rev-vdW-DF2 gives Mo2GaB [P63/mmc] an average DOS within approximately ±0.4 eV of the Fermi level of 0.486 states/eV per atom. DFT-HSE06 predicts that a Sb atom occupying a Si lattice site (SbSi) (4-fold site) in Sr₂Pd₄CuSi₃ [P-4m2, no. 115] (1-in-12 replacement) has an average DOS within approximately ±0.4 eV of the Fermi level of 0.407 states/eV per atom. DFT-HSE06 gives an Ir atom occupying a Co lattice site (IrCo) (site 5 of 7) in Ru₂Co₇Cu₇ [P3m1, no. 156] (doped with 14.3% iridium) an average DOS within approximately ±0.4 eV of the Fermi level of 0.405 states/eV per atom, a spin polarisation near the Fermi level of -16.32 %, a total spin magnetic moment of the cell of 12.05 Bohr magnetons and a largest single-site spin moment (m_max) of 2.155 Bohr magnetons. HSE03 predicts that Sr₂RuGa [R3m, no. 160] has an average DOS within approximately ±0.4 eV of the Fermi level of 0.607 states/eV per atom. WC gives YCo4Al [P-6m2] an average DOS within approximately ±0.4 eV of the Fermi level of 1.131 states/eV per atom, a spin polarisation near the Fermi level of -55.84 % and a largest single-site spin moment (m_max) of 1.355 Bohr magnetons. Experiment gives YCo4Al (alloy, P6/mmm) an ordered moment of 1 μB (for Co, 2 K, powder neutron diffraction). HSE12s gives an In atom occupying a Si lattice site (InSi) in Nb₅Si₃ [P6₃/mcm, no. 193] (1-in-12 replacement) (remark: doubtful: the average over energy may be far from the value at the Fermi level itself, and can even change the other way) an average DOS within approximately ±0.4 eV of the Fermi level of 0.434 states/eV per atom. r²SCAN+D3(BJ) predicts that a neutral Nb vacancy (VNb) (site 1 of 2) in HfNb₂TiO₈ [Pm, no. 6] (24-atom simulation cell) has an average DOS within approximately ±0.4 eV of the Fermi level of 0.635 states/eV per atom. r²SCAN+SOC predicts that Cu₂SiTe₃ [Cm, no. 8] has an average DOS within approximately ±0.4 eV of the Fermi level of 0.152 states/eV per atom. r²SCAN+SOC gives a C atom occupying a B lattice site (CB) in LaNi₄B [P6/mmm, no. 191] (1-in-6 replacement) an average DOS within approximately ±0.4 eV of the Fermi level of 0.568 states/eV per atom. DFT-r2SCAN predicts that a Zr atom occupying a Ti lattice site (ZrTi) (next to 8 Al, 1 Ta and 3 Ti) in Ti₅TaAl₆ [Cmmm, no. 65] (1-in-15 replacement) has an average DOS within approximately ±0.4 eV of the Fermi level of 0.703 states/eV per atom. DFT-HSE06 predicts that the neutral Mo self-interstitial (Moᵢ) in Mo₂Ge₃ [C2/m, no. 12] (30-atom simulation cell) has an average DOS within approximately ±0.4 eV of the Fermi level of 0.344 states/eV per atom. rVV10 predicts that a B atom occupying a S lattice site (BS) (site 3 of 3) in Pt₂S₃ [C2/m, no. 12] (1-in-18 replacement) has an average DOS within approximately ±0.4 eV of the Fermi level of 0.236 states/eV per atom. r²SCAN+SOC gives a neutral Pd-on-La antisite defect (PdLa) in La₃IrPd₂Sn₃ [P-62m, no. 189] (27-atom simulation cell) an average DOS within approximately ±0.4 eV of the Fermi level of 0.492 states/eV per atom. SCAN predicts that a Pb atom occupying a Sn lattice site (PbSn) (9-fold site) in LaRh₆Sn₄ [P-6m2, no. 187] (1-in-12 replacement) has an average DOS within approximately ±0.4 eV of the Fermi level of 0.471 states/eV per atom. DFT-HSE06 predicts that BaMg₆Al₂ [P4/mmm, no. 123] has an average DOS within approximately ±0.4 eV of the Fermi level of 0.353 states/eV per atom, a G_VRH of 27.34 GPa, an E_VRH of 66.04 GPa, a C11 of 81.66 GPa, a C12 of 6.64 GPa and a C13 of 28.03 GPa. DFT-PBEsol gives Hf₃Zr₃CoIn₂ [P-62m, no. 189] an average DOS within approximately ±0.4 eV of the Fermi level of 1.036 states/eV per atom. DFT-PBEsol gives Ti₃TaPt₂Al₆ [Imm2, no. 44] an average DOS within approximately ±0.4 eV of the Fermi level of 0.632 states/eV per atom. DFT-r2SCAN gives a neutral Pt vacancy (VPt) in Y₄PtAu₃ [Pmm2, no. 25] (32-atom simulation cell) an average DOS within approximately ±0.4 eV of the Fermi level of 0.680 states/eV per atom. EV93 gives a neutral La vacancy (VLa) in La₂Cu₂Ga [C2/m, no. 12] (35-atom simulation cell) an average DOS within approximately ±0.4 eV of the Fermi level of 0.798 states/eV per atom. r²SCAN+rVV10 predicts that CaPdGe [P2₁/c, no. 14] has an average DOS within approximately ±0.4 eV of the Fermi level of 0.375 states/eV per atom. DFT-PBEsol gives Ca₃La₃Pd₄ [C2, no. 5] an average DOS within approximately ±0.4 eV of the Fermi level of 0.756 states/eV per atom. HISS gives HfPt6Ga [P4/mmm] an average DOS within approximately ±0.4 eV of the Fermi level of 0.376 states/eV per atom. DFT-r2SCAN predicts that P substituting for S (4-fold site) in SnS [Amm2] (1 in 12) has an average DOS within approximately ±0.4 eV of the Fermi level of 0.211 states/eV per atom. r²SCAN+D3(BJ)-ATM predicts that NaPt₃O₄ [Pm-3n, no. 223] has an average DOS within approximately ±0.4 eV of the Fermi level of 0.174 states/eV per atom. HISS predicts that a neutral N interstitial in Ti3VC2 [P63/mmc] (48-atom cell) (remark: doubtful: the cells may differ in a second way, such as a distortion that only some of them made, so their differences needn't come from the stated change) has an average DOS within approximately ±0.4 eV of the Fermi level of 0.365 states/eV per atom. r²SCAN+rVV10 gives a Pb atom occupying an Ag lattice site (PbAg) in Ba₂AgZn₄Al₃ [P-4m2, no. 115] (1-in-4 replacement) an average DOS within approximately ±0.4 eV of the Fermi level of 0.480 states/eV per atom. DFT-PBEsol gives Ca₂AgGa₆Sn [C222, no. 21] an average DOS within approximately ±0.4 eV of the Fermi level of 0.257 states/eV per atom. HISS predicts that a neutral Ce vacancy (VCe) (17-fold site) in Ce₅Fe₂B₆ [R-3m, no. 166] (52-atom simulation cell) (remark: doubtful: this method may have relaxed the cell to another structure than the given one) has an average DOS within approximately ±0.4 eV of the Fermi level of 0.447 states/eV per atom. DFT-PBEsol predicts that NpRh₃ [R-3m, no. 166] has an average DOS within approximately ±0.4 eV of the Fermi level of 2.078 states/eV per atom, a spin polarisation near the Fermi level of 63.07 %, a G_VRH of 79.74 GPa, an E_VRH of 214.3 GPa, a C11 of 336.9 GPa and a C12 of 175.7 GPa. DFT-r2SCAN predicts that a Ga atom occupying a Ge lattice site (GaGe) in SrPt₄Ge₁₂ [Im-3, no. 204] (1-in-24 replacement) has an average DOS within approximately ±0.4 eV of the Fermi level of 0.462 states/eV per atom. DFT-r2SCAN gives a neutral As vacancy (VAs) (site 2 of 3) in Ga₄AlN₂As₃ [R3m, no. 160] (30-atom simulation cell) an average DOS within approximately ±0.4 eV of the Fermi level of 0.145 states/eV per atom. DFT-PBEsol predicts that Ba₂SrRuO₆ [R-3, no. 148] (remark: not the ground state) has an average DOS within approximately ±0.4 eV of the Fermi level of 0.407 states/eV per atom, a spin polarisation near the Fermi level of 67.51 % and a largest single-site spin moment (m_max) of 1.057 Bohr magnetons.